Computed values

According to GGA-PBEsol, CuScW2O8 in P2 has a crystallographic density Dx of 7.423 g/cc, a mean nearest-neighbour distance of 1.896 Å, a unit-cell parameter a of 4.754 Å, a cell parameter along the b axis of 5.728 Å, a c-axis lattice parameter of 4.964 Å and a conventional unit cell angle β of 90.85 degrees.
At the PET-OMat-S (machine-learned potential) level, YNbO4 in P21/c (remark: without LO-TO splitting) shows a highest-frequency Γ mode without LO–TO splitting of 782 cm^-1. Experimentally, YNbO4 (M fergusonite (monoclinic), C2/c) has a highest zone-centre phonon of 832 cm⁻¹ (Raman-active modes only, Raman spectroscopy).
According to GGA-PBEsol, CSi₇ in Amm2, no. 38 (uniaxially strained by +1% along [010]) has a DOS near EF (about ±0.2 eV) of 0.114 states/eV per atom, a strain energy Es of 0.945 meV/atom and a uniaxial tensile stress (negative in compression) of 1.717 GPa.
At the PBEsol+D3(BJ) level, SbSeI (antimony selenoiodide) in Pnma, no. 62 (+1% strain along [100], no Poisson relaxation) (remark: doubtful: it includes the strain energy of another functional's geometry) shows a strain energy Es of 4.009 meV/atom.
According to PET-OMAD-S (machine-learned potential), ordered Hf₀.₂₅Zr₀.₇₅ in P6₃/mmc, no. 194 ((0001) biaxial strain, ε = -1.6%) has a strain energy Es of 5.226 meV/atom and a half-trace of the in-plane stress tensor (compression negative) of -2.321 GPa.
According to GGA-PBEsol, LaFeO3 in Pm-3m has a formation energy from the elements of -2.50 eV atom⁻¹. Experimentally, LaFeO3 (Pnma) has a formation enthalpy of -1351 kJ/mol (compiled experimental thermochemistry).
At the GW (G0W0@PBE) level, 2H-silicon carbide (uniaxially strained by -1% along [112̄0]) shows a computed bandgap energy of 3.03 eV. Experiment gives unstrained SiC (2H, P63mc) a band gap of 3.33 eV.
According to GGA-PBEsol, VN (vanadium nitride) in P6₃/mmc, no. 194 ((0001) biaxial strain, ε = +0.5%) has a unit-cell parameter a of 2.757 Å, a c-axis lattice parameter of 5.092 Å, a crystallographic density Dx of 6.436 g/cc, a mean nearest-neighbour distance of 2.038 Å, a min. V–1NN distance of 2.038 Å and a maximum distance from V to its first-shell neighbors of 2.038 Å. When unstrained VN (cubic, Fm-3m) is measured, the density is 6080 kg/m³.
According to HSE06@PBE, AlPO4 in I-4 has a computed minimum direct energy gap of 7.668 eV.
According to PET-OMAD-S (machine-learned potential), ZrS₂ (zirconium disulfide) in Pca2₁, no. 29 has an elastic-constant Debye temperature TD of 372.7 K.
At the GGA-PBE level, ordered PbSe₀.₂₅S₀.₇₅ in Pm3̄m, no. 221 ((001) biaxial strain, ε = +1.2%) shows a lowest q = 0 optical phonon frequency ν_opt (minus sign if imaginary) of -51.96 cm^-1.
According to PBE0, TiSi₂C₃ in P3m1, no. 156 (-4.5% biaxial strain in (0001), no Poisson relaxation) has a computed minimum direct energy gap of 2.564 eV.
According to GGA-PBE, Ta₂NbCN₂ in P3m1, no. 156 has a DOS near EF (about ±0.2 eV) of 0.410 states/eV per atom, an intraband plasma frequency ωp (isotropic average) of 3.869 eV, a basal-plane Drude plasma energy ħω_p of 4.635 eV, a free-carrier plasma energy in the c direction of 1.389 eV, an orientation-averaged ρλ product of 14.18 10⁻¹⁶ Ω m² and a basal-plane resistivity scaling figure of merit (ρ0λ) of 9.901 10⁻¹⁶ Ω m².
According to GGA-PBE, a 2D form of BiInSe₂Te has a mean nearest-neighbour distance of 2.855 Å, a distance between the outermost atomic planes of 7.134 Å, a unit-cell parameter a of 4.191 Å, a cell parameter along the b axis of 7.276 Å and a mean distance between the indium site and the 6 closest atoms of 2.966 Å.
According to GGA-PBE, CoAl (cobalt aluminide) in P2₁3, no. 198 (uniaxially strained by +1% along [001]) has a volume of 12.1 Å³ per atom.
According to GGA-PBE, TiTaNiAl₉ in Fmm2, no. 42 (fixed TiTaNbAl₉ cell) has a DOS near EF (about ±0.4 eV) of 0.507 states/eV per atom.